First-principles data

At the r²SCAN+rVV10 level, Cs2BaHg2F4 (C2/m) shows a net magnetic moment of 0.00 μB per atom.
At the a thermal average over PBEsol's bands (fitted to HSE06's, with spin-orbit coupling) level, K5LiO2S (P4/mmm, No. 123) shows a holes' conductivity mass on HSE06's bands of 4.125 mₑ.
At the r2SCAN level, MgAg6Sn intermetallic (Fm-3m, No. 225) shows a mean ε2 of the transitions between bands from 800 to 2500 nm of 47.4, a mean absorption of a small sphere in water from 700 to 1350 nm of 1.5 μm² per μm³ and a mean absorption of a small sphere in water from 400 to 700 nm of 18.1 μm² per μm³.
According to a calculation of effective masses (r²SCAN on HSE06's structure, without spin-orbit coupling), the zinc beryllium selenide ZnBeSe2 (Cm, No. 8) has a mean hole mass in r2SCAN of 0.50 mₑ, a density-of-states mass of the electrons of 0.20 mₑ, an electron mass in the lightest direction of 0.19 mₑ, an electron mass in the heaviest direction of 0.22 mₑ, an electrons' distance to the next band at their edge of 0.57 eV and a density-of-states mass of the holes of 0.85 mₑ.
According to r²SCAN+rVV10, from the Fermi surface, the nickel niobium sulfide NiNb2S5 (Cmcm, No. 63) has a mean plasma frequency of 0.80 eV.
At the r2SCAN level, the calcium ytterbium nickel hydride CaYbNi2H4 (P4/mmm, No. 123) (remark: the magnetic order is undecided) shows a net magnetic moment of 0.00 μB per atom.
At the r²SCAN+rVV10, averaged at 300 K level, In6Te2Se7 (Cm, No. 8) shows a mean hole mass of 1.339 mₑ.
According to PBEsol, quasi-harmonic to first order, NiHg3In intermetallic (R-3m, No. 166) has a mean linear thermal expansion at 300 K by PBEsol of 15.1 10⁻⁶/K, a mean linear thermal expansion from 300 to 1000 K by PBEsol of 15.6 10⁻⁶/K, a mean Grüneisen parameter at 300 K by PBEsol of 1.74 and a thermal pressure coefficient at 300 K by PBEsol of 3.27 MPa/K.
Experimentally, SrAl2O4 (P21) has a volume of 13.71 Å³/atom (diffraction). At the r2SCAN level, strontium aluminate (P21, No. 4) shows a volume of 13.7 Å³ per atom.
According to r²SCAN, for the best-conducting or the mean polarisation, NaNb2Te4 (P3m1) has an energy of the lowest plasmon for the best-conducting or the mean polarisation of 0.60 eV.
According to HSE06, LuMg2SbO6 (R3, No. 146) has a formation energy of -2.54 eV per atom.
According to r²SCAN+rVV10, the cesium rubidium fluoride CsRbF2 (Fm-3m, No. 225) has a density of 5.05 g/cm³, an energy above competing phases of 54 meV/atom and a cohesive energy of 3.71 eV/atom.
At the r²SCAN+rVV10 level, the rubidium tin telluride Rb2SnTe5 (I4/mcm, No. 140) shows a hole mass in the heaviest direction of 1.75 mₑ, a holes' distance to the next band at their edge of 0.19 eV, an electrons' least distance to the next band, among the states near their edge of 0.15 eV, a holes' least distance to the next band, among the states near their edge of 0.04 eV and a complexity factor of the electrons of 1.3.
At the r2SCAN level, RbAuH2 (R-3m) shows a shear modulus of 3 GPa and a Young's modulus of 8.3 GPa.
According to Boltzmann equation in PET-MAD, on a structure that the potential relaxed and DFT didn't, AcBr2F (P21/m) (temperature: 300) has a share of the lattice thermal conductivity that is tunnelling between modes at 300 K by the Boltzmann equation in a learned potential of 6 %, a share of the heat-carrying phonons' scattering that is by four-phonon collisions at 300 K by the Boltzmann equation in a learned potential of 8 % and a free path beyond which half of the heat is carried at 300 K by the Boltzmann equation in a learned potential of 17.9 nm.
At the r²SCAN+rVV10 level, ZnSiTe3 (C2221, No. 20) shows a computed Kane energy of the transition across the least direct gap of 0.00 eV and a computed height of the onset of absorption above the band gap of 0.77 eV.